Computed values

At the DFT-r2SCAN level, ScTi3 [P63/mmc] shows an average volume per atom of 18.8 Å3/atom. At the DFT-PBEsol level, trigonal Ca2LaS3 [P-3m1, trigonal] shows an average volume per atom of 23.0 Å3/atom. According to PBEsol+D3, tetragonal SrBeSi2As4 [I-4, tetragonal] (remark: doubtful: it relaxed to a cell whose proportions differ from the given one's by over 8%) has an average volume per atom of 21.4 Å3/atom. At the DFT-PBEsol level, orthorhombic Ga3AlAs2Sb2 [Pmm2, orthorhombic] (+1.6% biaxial strain in the (100) plane) shows an average volume per atom of 26.2 Å3/atom. At the DFT (LDA) level, cubic CuIn4 [Pm-3m, cubic] shows an average volume per atom of 25.1 Å3/atom. At the DFT-PBEsol level, tetragonal Pd4S [P-421c, tetragonal] (+2.4% uniaxial strain along [100]) shows an average volume per atom of 14.5 Å3/atom. According to SOGGA11, AgRhPt2Al4 [P4mm] has an average volume per atom of 14.9 Å3/atom. According to PBEsol+D3(BJ), CaMgAgAuZn [C2221] has an average volume per atom of 19.7 Å3/atom. At the DFT-PBEsol level, A15 Mo3Sn [Pm-3n] (+1.6% biaxial strain in the (110) plane) shows an average volume per atom of 16.5 Å3/atom. At the DFT-r2SCAN level, BaAu2SiTe3Se [P1] shows an average volume per atom of 32.3 Å3/atom. At the DFT (LDA) level, β-PdCu shows an average volume per atom of 12.6 Å3/atom. Experimentally, PdCu (Pm-3m) has a volume of 13.34 Å³/atom (diffraction). At the Stillinger-Weber (force field) level, monoclinic Cd3HgSTe3 [Pm, monoclinic] shows an average volume per atom of 31.4 Å3/atom.